Computed values

Q: What does PBE give for scheelite-type NaLaW2O8 [I-4, no. 82]?
A: The average electron effective mass is 1.77 mₑ.

Task: estimate the PBEsol result for PbSiGe2 [P3m1] (+3% biaxial strain in the (0001) plane).
Answer: lattice parameter along the a axis 4.265 Å, c 13.73 Å, mass density 5.841 g/cm³, mean nearest-neighbor separation 2.525 Å, minimum distance from Si to its nearest neighbors 2.407 Å and distance from silicon to the furthest atom in its first coordination sphere 2.687 Å

Task: estimate the WC result for Fe2PtNi [Pmmm] (+1.6% biaxial strain in the (010) plane).
Answer: calculated bandgap 0.00 eV

Task: estimate the r2SCANh result for La2NiSnO6 [P21/c, no. 14] (+1% biaxial strain in the (001) plane).
Answer: max. atomic spin moment m_s 1.710 Bohr magnetons

Q: What does PBEsol give for Bi2Ga2Al2Se9 [Pbam, no. 55]?
A: The mean atomic volume is 26.8 Å3/atom.

Experiment gives unstrained Gd2O3 (Ia-3) a band gap of 5.4 eV (at an unstated temperature).
Task: estimate the HSE06 result for hexagonal Gd2O3 (+1% biaxial strain in the (0001) plane) (remark: doubtful: the k-points may have missed a band edge, or a crossing of bands).
Answer: calculated bandgap 5.56 eV

Q: What does PBEsol give for Pb2Hg2S3Se [P3m1] (at 1.5 GPa) (remark: doubtful: the gap is so narrow that the bands may be inverted)?
A: The average electron effective mass is 0.12 mₑ.

In the lab, unstrained ZnS (phase not stated) shows a hole mass of 0.58 m_e (300 K, zincblende and wurtzite not distinguished).
Task: estimate the PBEsol result for ZnS [P3m1, no. 156] (-1.2% uniaxial strain along [0001]).
Answer: hole effective mass (harmonic mean over directions) 0.365 mₑ, E_strained − E_unstrained 1.212 meV/atom and σ_uniaxial (tensile > 0) -1.499 GPa

Task: estimate the PBEsol result for ScGaAl2N4 [P-42m].
Answer: mean atomic volume 11.6 Å3/atom

Q: What does EAM (force field) give for TaCoAl10 [R-3, no. 148] (-2.4% biaxial strain in the (0001) plane) (remark: doubtful: it relaxed to a cell whose proportions differ from the given one's by over 8%)?
A: The mean atomic volume is 15.8 Å3/atom.

When PtCu (R-3m) is measured, a = 2.7, c = 12.9 Å (L1_1 (rhombohedral, ordered)). When PtCu (rhombohedral mineral, R-3m) is measured, the density is 15.63 g/cm³ (calculated from X-ray cell).
Q: What does PBEsol give for L11 PtCu [R-3m]?
A: The lattice parameter along the a axis is 2.701 Å, the c is 12.73 Å, the mass density is 16.02 g/cm³ and the mean nearest-neighbor separation is 2.634 Å.

Task: estimate the PBE result for NbSbO5 [Cc, no. 9] (-0.8% biaxial strain in the (001) plane).
Answer: E_strained − E_unstrained 1.367 meV/atom and average in-plane stress (tensile positive) -1.967 GPa